We ran hybrid DFT (HSE06) on KFeO3 in Pm-3m (on the lattice of KOsO3) and found that its net magnetic moment μ is 0.96 μB/atom.
We ran DFT (r2SCAN) on Al2W5C3 in R-3m, No. 166 and found that its volume per atom is 12.8 Å3/atom.
We ran DFT (LDA) on Al4Pd3AgCa2 in P-4m2, No. 115 (on the lattice of Sr2AgPd3Al4) and found that its theoretical bandgap is 0.00 eV.
We ran PET-MAD-S 1.6 (machine-learned potential) on SrO2 (strontium dioxide) in Pnma, No. 62 (remark: doubtful: it relaxed to a cell whose proportions differ from the given one's by over 8%) and found that its volume per atom is 17.1 Å3/atom. In experiments on SrO2 (I4/mmm), the volume is 13.76 Å³/atom (diffraction).
When BaNb2O6 in Pmma (+1.6% biaxial strain in the (010) plane) is calculated with DFT-PBEsol (remark: doubtful: the result may have an error that comes from the set-up or the analysis), the m_e* is 0.63 m_0.
When MgSn2ZnO4 in Imm2 is calculated with mBJ, the theoretical bandgap is 2.18 eV.
When InCoSb in F-43m is calculated with SevenNet-0 (machine-learned potential), the bulk modulus B_0 is 104 GPa.
When PbCu3Pd4 in I4/mmm, No. 139 is calculated with MVS, the DOS within ~0.2 eV of E_F is 0.308 states/eV per atom.
We ran DFT (LDA) on C10H8Br2F2N2Pd in P-1, No. 2 (at 0.5 GPa) and found that its m_e* is 2.04 m_0.
When ordered FeIn0.125Ga0.125Al0.75 in Fmmm, No. 69 (spins ferromagnetic) is calculated with DFT-PBEsol, the volume per atom is 12.1 Å3/atom.
We ran PBEsol+SOC on MnAl in P4/mmm (spins up-up-down) and found that its net magnetic moment μ is 0.29 μB/atom.
When NiIr3 in P4/mmm, No. 123 is calculated with MS-B86bl, the volume per atom is 13.1 Å3/atom.
When AlNb2 in I4/mmm, No. 139 is calculated with DFT (r2SCAN), the theoretical bandgap is 0.00 eV. Experimentally, AlNb2 (phase not stated) has a band gap of 0 eV (metallic, no gap).
When ordered GaSbP1.25As0.75 in Pmm2, No. 25 is calculated with DFT (r2SCAN), the calculated density is 5.320 g/cm^3, the mean nearest-neighbour distance is 2.501 Å, the cell parameter a is 3.857 Å, the lattice parameter b is 10.46 Å, the c is 8.863 Å and the mean distance between the antimony site and the 4 closest atoms is 2.653 Å.
When Cr2Re3 in P4/mmm, No. 123 is calculated with PET-OMat-S (machine-learned potential), the lowest zone-center optical phonon frequency (negative if imaginary) is -106.4 cm-1.
When Ni3Fe in I4/mmm, No. 139 is calculated with DFT (r2SCAN), the calculated density is 8.883 g/cm^3, the mean nearest-neighbour distance is 2.483 Å, the cell parameter a is 3.515 Å, the c is 7.019 Å and the mean distance between the nickel site and the 12 closest atoms is 2.484 Å.
When ordered H3In0.5Ga0.5NF3 in Cm, No. 8 (-2% biaxial strain in the (001) plane) is calculated with DFT-PBEsol (remark: doubtful), the harmonic mean of the directional hole effective masses is 4.048 m_0.
We ran EAM (force field) on Ni3Cu3Fe in I4mm, No. 107 (remark: without LO-TO splitting) and found that its highest phonon wavenumber at q = 0 (without LO–TO splitting) is 298 cm-1.
We ran DFT (r2SCAN) on wurtzite cadmium monoxide (started as Cmc21) and found that its single-crystal elastic constant C33 is 94.15 GPa, its single-crystal elastic constant C44 is 19.02 GPa, its E − E_WZ is 0.000 meV/atom, its Hill-averaged Poisson ratio is 0.427, its polycrystalline P-wave velocity is 4.335 km/s and its shear sound speed (polycrystalline) is 1.547 km/s.
We ran vdW-DF2 on CdGaSbSe in R3m and found that its lowest zone-center optical phonon frequency (negative if imaginary) is 37.11 cm-1.
When ordered Hf0.75Zr0.25S2 in R-3m, No. 166 (+1.2% uniaxial strain along [1-100]) is calculated with DFT (LDA), the theoretical E_g^dir is 0.868 eV.
When K2SnI6 in P4/mnc is calculated with DFT (LDA), the theoretical bandgap is 0.56 eV.
We ran AM05 on V2Pd2GeSi in Pmc21 and found that its net magnetic moment μ is 0.30 μB/atom.
We ran DFT-PBEsol on CrRuLaSi2 in I-4m2, No. 119 and found that its cell parameter a is 4.109 Å, its c is 10.23 Å, its calculated density is 6.692 g/cm^3 and its mean nearest-neighbour distance is 2.558 Å.